DFT results

At the r2SCAN+rVV10 level, HgCr2O7 in P32, no. 145 shows an electron effective mass of 4.50 m0.

At the r2SCAN+U level, Mo2P4O15 in P21, no. 4 shows a second-order elastic constant C11 of 141 GPa, a second-order elastic constant C12 of 23.6 GPa, a second-order elastic constant C13 of 14.2 GPa, a second-order elastic constant C22 of 59.1 GPa, a second-order elastic constant C23 of 23.7 GPa and a second-order elastic constant C33 of 61.5 GPa.

At the r2SCAN+rVV10 level, K2NaSb in P63/mmc, no. 194 shows a mean atomic volume of 36.8 A^3/atom.

At the r2SCAN level, Ho2Cu2O2SeS in P4mm, no. 99 shows an effective hole mass parallel to the ab plane of 0.70 m0 and a hole effective mass along the c axis of 3.2 m0.

At the r2SCAN level, Ba3AgRu2O9 in P-3m1 shows a 4d-projected electron count per Ag site in the occupied bands of 9.6, a normalized first moment of the occupied Ag 4d projected density of states about E_F of -2.51 eV, a 5p-projected electron count per Ba site in the occupied bands of 5.9, a normalized first moment of the occupied Ba 5p projected density of states about E_F of -11.26 eV, a 4d-projected electron count per Ru site in the occupied bands of 5.6 and a normalized first moment of the occupied Ru 4d projected density of states about E_F of -4.35 eV.

At the r2SCAN shifted to the HSE06 gap level, Li2Tl3NpF9 in P-3m1, no. 164 shows a n(0) of 1.73, a high-frequency dielectric constant ε_∞ of 2.98, a real part of the complex refractive index at 589 nm of 1.75, an optical anisotropy Δn in the long-wavelength limit of 0.021, a birefringence value (Δn) at λ = 589 nm of 0.022 and an Abbe's number of 46.

According to r2SCAN, Ba2Ru2Si2C in C2/m, no. 12 has an enthalpy of formation of -0.50 eV atom⁻¹.

At the r2SCAN level, ZrFeIn5 in P4/mmm, no. 123 shows a density of states at the Fermi level of 0.41 per eV per atom.

According to r2SCAN+rVV10, Li2Pd(OH)6 in P-3, no. 147 has a V_zz at the Li nucleus of 0.028 ×10²¹ V/m², a quadrupole asymmetry parameter for lithium of 0.00, an absolute value of eQV_zz/h at the lithium nucleus of 0.027 MHz, a highest ν_NQR(Li) of 0.014 MHz, a V_zz at the O nucleus of -12.8 ×10²¹ V/m² and a quadrupole asymmetry parameter for oxygen of 0.69.

According to HSE06, trititanium pentoxide in C2/m, no. 12 has a theoretical band gap of 1.34 eV. In experiments on it, the band gap is 0.3 eV (single crystal, 295 K, onset of optical conductivity from polarized reflectivity).

At the r2SCAN level, PrMn4Al8 in I4/mmm, no. 139 shows a 5d-projected electron count per Pr site in the occupied bands of 2.6, a normalized first moment of the occupied Pr 5d projected density of states about E_F of -2.51 eV, a 3d-projected electron count per Mn site in the occupied bands of 5.8, a normalized first moment of the occupied Mn 3d projected density of states about E_F of -2.45 eV, a 3p-projected electron count per Al site in the occupied bands of 2.3 and a normalized first moment of the occupied Al 3p projected density of states about E_F of -3.54 eV.

At the r2SCAN level, WMnRh2 in I4/mmm, no. 139 shows an absolute value of the spin moment μ_S at the Mn site (SOC included) of 3.55 μB.

According to r2SCAN, Ag2HgGeS4 in Pc, no. 7 has a modulus of rigidity of 15.0 GPa, an elastic modulus of 41.4 GPa, a Poisson coefficient of 0.38, a D_calc of 5.53 g/cc, a bulk modulus of elasticity of 56.5 GPa and a universal anisotropy factor A_U of 0.23. As measured, Ag2HgGeS4 (orthorhombic) has a density of 5.629 g/cm³ (calculated from X-ray cell).

At the HSE06 level, Fr2Mg2Te3 in C2/m, no. 12 shows a theoretical band gap of 2.27 eV.

At the r2SCAN level, Y6Zn23C in Fm-3m, no. 225 shows a V_zz at the Y nucleus of -0.55 ×10²¹ V/m², a quadrupole asymmetry parameter for yttrium of 0.00 and a V_zz at the C nucleus of 0.00 ×10²¹ V/m².

According to r2SCAN, Heusler AgAuZn2 has a reflectivity at 450 nm of 55 %, a reflectivity at 550 nm of 50 %, a reflectivity at 633 nm of 93 % and a reflectivity at 650 nm of 94 %.

According to r2SCAN, K2NiVS4 in Fddd, no. 70 has an electron DOS mass m_de of 13 m0, a CB effective density of states at 300 K of 1.1e+21 cm^-3, a separation between the lowest conduction band and the next one of the same spin of 0.00 eV, an energy distance to the bottom of the conduction band of opposite spin of 0.66 eV, a hole mass of 4.0 m0 and a valence band DOS mass of 4.0 m0.

According to r2SCAN, La8Co3Pd2 in C2/m has a Bader volume averaged over La sites of 30.2 Å³, a Bader volume averaged over Co sites of 26.2 Å³ and a Bader volume averaged over Pd sites of 35.4 Å³.

At the r2SCAN level, Na3PaPu2N6 in C2/m, no. 12 shows an electron DOS mass m_de of 4.5 m0, a CB effective density of states at 300 K of 2.4e+20 cm^-3, a separation between the lowest conduction band and the next one of the same spin of 0.38 eV, a hole mass of 1.7 m0, a valence band DOS mass of 7.3 m0 and an effective density of states in the valence band at 300 K of 4.9e+20 cm^-3.

According to r2SCAN, Mg2Zr2Zn15 in R-3m, no. 166 has a reflectivity at 450 nm of 61 %, a reflectivity at 550 nm of 58 %, a reflectivity at 633 nm of 57 % and a reflectivity at 650 nm of 57 %.

According to r2SCAN+rVV10, K3NdAc2Te6 in C2/m, no. 12 has an electron effective mass of 0.51 m0.

According to r2SCAN, BaCoRhGe2 in I-4m2 has a shortest Co–Ge bond length of 2.38 Å, a shortest Rh–Ge bond length of 2.38 Å and a shortest Ba–Ge bond length of 3.44 Å.

At the r2SCAN + SOC level, HgNF in P21/c shows a valence-band spin splitting of 0.00 meV, an α (VB spin splitting) of 0.00 eV Å, a conduction-band spin splitting of 0.00 meV and a spin-splitting parameter α of the conduction band of 0.00 eV Å.

According to r2SCAN+U+rVV10, Ti2IBrCl2 in Pmn21 has a mean atomic volume of 28.0 A^3/atom.